Task: estimate the PBE+D3(BJ) result for Sb₂STe₂ (space group R3m, rhombohedral).
Answer: cell volume per atom 28.4 Å³ per atom

Task: estimate the PET-OMAD-S (machine-learned potential) result for SnK₂GeCl₆ (space group Pm, monoclinic) (-0.75% biaxial strain in the (100) plane).
Answer: cell volume per atom 29.1 Å³ per atom

Q: What does PET-OMAD-S (machine-learned potential) give for GeGaSbS₄ (space group I4̄m2, tetragonal)?
A: The cell volume per atom is 20.2 Å³ per atom.

Task: estimate the DFT (PBE) result for rock salt TiN.
Answer: cell volume per atom 9.6 Å³ per atom
Experiment gives TiN (Fm-3m) a volume of 9.49 Å³/atom (diffraction).

Task: estimate the optB88-vdW result for AlN (space group P6₃/mmc, hexagonal).
Answer: cell volume per atom 15.2 Å³ per atom
In the lab, AlN (P63mc) shows a volume of 10.43 Å³/atom (diffraction).

Q: What does WC give for MnSe (space group I4̄m2, tetragonal) (-2.4% biaxial strain in the (110) plane)?
A: The cell volume per atom is 22.7 Å³ per atom.
Experiment gives unstrained MnSe (P63mc) a volume of 24.70 Å³/atom (diffraction).

Q: What does DFT (PBE) give for K3RbSeTe4 (space group Imm2) (-1.5% biaxial strain in the (001) plane)?
A: The cell volume per atom is 42.5 Å³ per atom.

Task: estimate the DFT (PBE) result for MgSiN₂ (space group P3m1, trigonal) (+1% biaxial strain in the (0001) plane).
Answer: cell volume per atom 11.3 Å³ per atom

Q: What does SevenNet-l3i5+D3(BJ) (machine-learned potential) give for GaInS₃ (space group R3c, rhombohedral) (+1.5% biaxial strain in the (0001) plane)?
A: The cell volume per atom is 20.7 Å³ per atom.

Task: estimate the DFT (PBEsol) result for In2Ga2Al3As7 (space group I-4m2).
Answer: cell volume per atom 24.3 Å³ per atom

Task: estimate the r2SCAN+SOC result for TaN (space group P6̄2m, hexagonal).
Answer: cell volume per atom 11.3 Å³ per atom
In experiments on it, the volume is 11.34 Å³/atom (diffraction).

Q: What does DFT (PBE) give for Ga4Sb3P (space group P-43m)?
A: The cell volume per atom is 27.5 Å³ per atom.

Task: estimate the PET-OMat-S (machine-learned potential) result for ZrS₂ (space group Fm3̄m, cubic).
Answer: cell volume per atom 20.5 Å³ per atom

Q: What does MACE-MPA-0+D3(BJ) (machine-learned potential) give for MoWSe₂Te₂ (space group P3m1, trigonal) (at 1.5 GPa)?
A: The cell volume per atom is 21.7 Å³ per atom.

Q: What does SevenNet-0 (machine-learned potential) give for Zn₆AuNi₅ (space group Pmmm, orthorhombic) (+3% biaxial strain in the (100) plane) (remark: doubtful: it relaxed to a cell whose proportions differ from the given one's by over 8%)?
A: The cell volume per atom is 12.8 Å³ per atom.

Q: What does GFN1-xTB (tight binding) give for Ru3IrO8 (space group C2/m) (+1.5% biaxial strain in the (001) plane)?
A: The cell volume per atom is 10.9 Å³ per atom.

Task: estimate the TPSS result for L10-ordered GaMn (spins ferromagnetic).
Answer: cell volume per atom 12.9 Å³ per atom

Task: estimate the SevenNet-l3i5 (machine-learned potential) result for orthorhombic Ni₂Si.
Answer: cell volume per atom 11.0 Å³ per atom
As measured, it has a volume of 10.92 Å³/atom (diffraction).

Q: What does DFT (PBEsol) give for HfZr2TiO8 (space group P-42m) (at 7.5 GPa)?
A: The cell volume per atom is 10.4 Å³ per atom.

Q: What does SevenNet-0 (machine-learned potential) give for In2GaAlO6 (space group R3) (-1.5% biaxial strain in the (0001) plane)?
A: The cell volume per atom is 10.9 Å³ per atom.

Task: estimate the DFT (PBEsol) result for wurtzite-derived ZnSiN₂ (-1% uniaxial strain along [010]).
Answer: cell volume per atom 10.2 Å³ per atom

Q: What does PET-OMat-S (machine-learned potential) give for VBiLi₂S₆ (space group R3̄, rhombohedral)?
A: The cell volume per atom is 20.1 Å³ per atom.

Task: estimate the DFT (PBE) result for Co₂MoB₄ (space group Immm, orthorhombic) (-3% uniaxial strain along [001]).
Answer: cell volume per atom 8.1 Å³ per atom
In the lab, unstrained Co2MoB4 (Immm) shows a volume of 8.34 Å³/atom (diffraction).

Task: estimate the rev-vdW-DF2 result for SiC (space group P63/mmc).
Answer: cell volume per atom 14.5 Å³ per atom
As measured, SiC (R3m) has a volume of 10.35 Å³/atom (diffraction).

Q: What does MACE-MPA-0 (machine-learned potential) give for GePdO2 (space group Imma) (remark: doubtful: it relaxed to a cell whose proportions differ from the given one's by over 8%)?
A: The cell volume per atom is 14.2 Å³ per atom.

Task: estimate the DFT (PBE) result for Zn₂PbSSe₂ (space group P3̄m1, trigonal).
Answer: cell volume per atom 21.5 Å³ per atom

Q: What does PBE+D3(BJ) give for CaLi₄N₂ (space group I4₁/amd, tetragonal) (-1.2% biaxial strain in the (001) plane)?
A: The cell volume per atom is 12.4 Å³ per atom.

Task: estimate the MACE-MPA-0 (machine-learned potential) result for TiCoCu2 (space group P4mm) (+1.5% biaxial strain in the (001) plane).
Answer: cell volume per atom 12.9 Å³ per atom

Q: What does DFT (PBEsol) give for Ga₂In₄P₃As₃ (space group Cm, monoclinic)?
A: The cell volume per atom is 24.9 Å³ per atom.

Task: estimate the DFT (PBEsol) result for Pb2MgSSe2 (space group Immm).
Answer: cell volume per atom 25.1 Å³ per atom

Task: estimate the DFT (PBE) result for Nb₂LiNaO₆ (space group R3, rhombohedral) (+1.5% uniaxial strain along [0001]).
Answer: cell volume per atom 11.9 Å³ per atom

Q: What does PET-MAD-S 1.6 (machine-learned potential) give for ScP₂S₄I (space group P4/mmm, tetragonal) (at 3 GPa)?
A: The cell volume per atom is 23.4 Å³ per atom.